Simulation summary

Co (Fm-3m), -0.75% uniaxial strain along [111]
functional: DFT (PBE)
density of states within about 0.2 eV of the Fermi level: 1.188 states/eV per atom
mean Fermi velocity: 3.691 10⁵ m/s
spin polarisation near the Fermi level: -74.32 %
largest spin moment on one atom: 1.672 μB
energy relative to the unstrained cell: 0.728 meV/atom
uniaxial stress, positive in tension: -2.607 GPa
observed: Co (cubic close-packed (fcc), nanocrystalline, Fm-3m): ordered moment 1.8 μB (film, 21.6 nm, for Co, 300 K, SQUID magnetometry)

Bi2Sb4Se6Te3, atomically thin sheet, +2.4% in-plane biaxial strain
functional: HSE06@PBE
calculated smallest direct gap: 1.308 eV

NaCl-type thallium(I) bromide, fixed TlCl cell
functional: revPBE
calculated smallest direct gap: 2.419 eV
observed: unstrained TlBr (CsCl structure, Pm-3m): smallest direct gap 3.02 eV (4.2 K, X6+ to X6-)

trigonal Sn2Ge5Si (P3m1, trigonal)
functional: DFT (PBEsol)
volume: 25.3 Å³/atom

Hf3SnO8 (Pmm2), +1% uniaxial strain along [100]
functional: DFT (PBE)
lattice constant a: 3.608 Å
lattice constant b: 7.189 Å
lattice constant c: 5.309 Å
density: 9.432 g/cm³
mean distance to the nearest neighbour: 2.049 Å
shortest distance from Hf to its first shell of neighbours: 2.043 Å

orthorhombic ZnMgO2 (Pmmn, orthorhombic), +2.4% uniaxial deformation along [001]
functional: DFT (PBE)
hole mass (harmonic mean over directions): 1.349 m_e
energy relative to the unstrained cell: 3.728 meV/atom
uniaxial stress, positive in tension: 5.101 GPa

orthorhombic VAsBr (Cmmm, orthorhombic)
functional: DFT (PBEsol)
longest distance from Br to its first shell of neighbours: 2.613 Å

tetragonal Ga2Pd2Sm (I4/mmm, tetragonal)
functional: LDA (VWN)
calculated band gap: 0.00 eV